We ran r²SCAN on Sr5Te2S2Se in C2/m and found that its static dielectric constant is 11.

We ran r²SCAN on CsScS2O8 in #164 and found that its static dielectric constant is 7.

When La3YO8 in #8 is calculated with GGA-PBEsol, the static dielectric constant is 15.

We ran r²SCAN+D3(BJ)-ATM on K2AlF5 in #123 and found that its static dielectric constant is 5.

We ran r²SCAN on HfZr2PbO8 in I-42m and found that its static dielectric constant is 73.

We ran GGA-PBEsol on K2PbSnCl6 in R3 and found that its static dielectric constant is 25.

When ordered Mg0.25Zn0.75S0.5Se0.5 in #160 (-1% uniaxial strain parallel to [0001]) is calculated with r²SCAN, the static dielectric constant is 8.

When LuNbO4 in #125 is calculated with r²SCAN, the static dielectric constant is 22. Measurements on LuNbO4 (C2/c) find a static permittivity of 17.4 (ceramic, microwave frequency (GHz)).

When ordered In0.5Ga0.5BN2 in #121 is calculated with GGA-PBEsol, the static dielectric constant is 14.

When SrCa5P3At3 in Cm (at 3 GPa) is calculated with GGA-PBEsol, the static dielectric constant is 12.

When AlSiCN in #156 (under biaxial strain of -2.4% in the (0001) plane) is calculated with DFT-LDA, the static dielectric constant is 10.

We ran r²SCAN+D3(BJ)-ATM on Cs2MgI4 in I4/mmm and found that its static dielectric constant is 8.

When NaAgC2N2 in #166 is calculated with GAM, the static dielectric constant is 4.

When cubic double perovskite Ba2ScTaO6 is calculated with r²SCAN, the static dielectric constant is 38.

When BeZn3S4 in #215 is calculated with DFT-LDA, the static dielectric constant is 8.

We ran GGA-PBEsol on CsRbHOI in Cm (remark: doubtful: the cells may differ in a second way, such as a distortion that only some of them made, so their differences needn't come from the stated change) and found that its static dielectric constant is 14.

We ran GGA-PBEsol on beta-BaZrF6 and found that its static dielectric constant is 12.

We ran GGA-PBEsol on Li6PO5Cl in F-43m and found that its static dielectric constant is 30.

We ran r²SCAN on K2ZnCdSTe2 in #8 and found that its static dielectric constant is 11.

We ran r²SCAN on monoclinic CaSi2O5 and found that its static dielectric constant is 10.

We ran r²SCAN on scheelite-type YVO4 (+2% uniaxial strain parallel to [001]) and found that its static dielectric constant is 16. In experiments on unstrained YVO4 (I41/amd), the static permittivity is 11.03 (polycrystal, microwave TE01δ resonator).

When YAgTe2 in #164 is calculated with r²SCAN+D3(BJ)-ATM, the static dielectric constant is 22.

When alpha-TeO2 is calculated with r²SCAN, the static dielectric constant is 21. In experiments on it, the static permittivity is 23.4 (single crystal, 298 K).

We ran GGA-PBEsol on Cs2NaRhCl6 in #164 and found that its static dielectric constant is 6.